DFT results

Sc2Ba2O5 in P4/mmm by hybrid DFT (HSE06) → theoretical energy band gap 2.98 eV
UCs2O2Cl4 in C2/m, (010) biaxial strain, ε_∥ = +4.5%, ε_⊥ = 0 by hybrid DFT (HSE06) → theoretical energy band gap 4.26 eV
Pt9CrSc2 in P4/mmm by vdW-DF2 → theoretical energy band gap 0.00 eV
Pt2AuAl in P4/mmm by DFT-PBEsol → theoretical energy band gap 0.00 eV
2H-WSe2 in P63/mmc, +2.25% shear strain between [11-20] and [1-100] by hybrid DFT (HSE06) → theoretical energy band gap 1.51 eV; vs lab value: unstrained WSe2 (layer-type, P63/mmc): band gap 1.2 eV
C6H6N4O2 in P-1, (001)-plane biaxial strain: -3% by HSE06+D3 → theoretical energy band gap 3.87 eV
TlCrF6 in R-3 by PBEsol+SOC → theoretical energy band gap 0.50 eV
Al4ZnSb4Te in R3m by hybrid DFT (HSE06) → theoretical energy band gap 1.81 eV
P3Se4 in R-3m by DFT (LDA) → theoretical energy band gap 0.00 eV
TiCu2SrS4 in I222, P = 3 GPa by DFT-PBEsol → theoretical energy band gap 0.00 eV
ScGe2InTe5 in P3m1, on the lattice of ScGe2BiTe5 by hybrid DFT (HSE06) → theoretical energy band gap 0.42 eV
UMn2Ge2 in I4/mmm by hybrid DFT (HSE06) → theoretical energy band gap 0.00 eV; vs lab value: band gap 0 eV (ThCr2Si2 type, a metal, no gap)
Bi4Pb4Sr3BaS2 in Amm2 by hybrid DFT (HSE06) → theoretical energy band gap 0.23 eV
La2Sc4Sb2S in Cm, on the lattice of La2Sc4As2S by HSE12s → theoretical energy band gap 0.00 eV
AgCuTiF8 in P3m1, P = 16 GPa by BEEF-vdW → theoretical energy band gap 0.00 eV
TiPdNiAl in P-6m2 by hybrid DFT (HSE06) → theoretical energy band gap 0.00 eV
LiTePSe in R3m by HSEsol → theoretical energy band gap 0.35 eV
Eu4Sb2O in I4/mmm, (001)-plane biaxial strain: +1.6% by DFT (r2SCAN) → theoretical energy band gap 0.00 eV
Ba6Au3Sb2As in C2/m, C2/m order by hybrid DFT (HSE06) → theoretical energy band gap 0.96 eV
AlGaCo in P42/mmc, +2% axial strain in the [001] direction by hybrid DFT (HSE06) → theoretical energy band gap 0.00 eV
AgCuCdSiTe4 in I-4, +1.6% biaxial strain in the (001) plane by r2SCAN+D3(BJ) → theoretical energy band gap 0.57 eV
Ge3SeTe2 in Pmmn, +1.2% axial strain in the [100] direction by hybrid DFT (HSE06) → theoretical energy band gap 0.64 eV
ordered GaP0.5Sb0.5 in Pmc21, lattice parameters set to Al2PSb values by HLE17 → theoretical energy band gap 0.33 eV
Sn2CuNi8Co in P3m1 by hybrid DFT (HSE06) (remark: doubtful: the cell isn't fully relaxed) → theoretical energy band gap 0.00 eV
YScAsSb in R3m by hybrid DFT (HSE06) → theoretical energy band gap 0.00 eV
PtSeO4 in Cmcm, P = 5 GPa by DD-RSH-CAM (remark: doubtful: the step to a band edge, which was taken from another method's bands, may not hold here) → theoretical energy band gap 2.16 eV
Cu3PSe4 in Pmn21 by evGW0@r2SCAN (remark: doubtful: the result may owe much to the strain of another method's geometry) → theoretical energy band gap 0.71 eV; vs lab value: optical gap 1.4 eV (at room temperature, by diffuse reflectance, on a powder)
LaGd5IrSe2 in Amm2 by DFT-PBEsol → theoretical energy band gap 0.00 eV
MoF3 in Pm-3m by hybrid DFT (HSE06) → theoretical energy band gap 2.72 eV
ordered Sn0.75Ge0.25O2 in Pmmm by HSE06@PBE → theoretical energy band gap 2.61 eV
Cu2Ni in C2/m, P = 16 GPa by DFT-PBEsol → theoretical energy band gap 0.00 eV
SrMg5Ge2O in Cm, on the lattice of SrMg5Sn2O by hybrid DFT (HSE06) → theoretical energy band gap 0.00 eV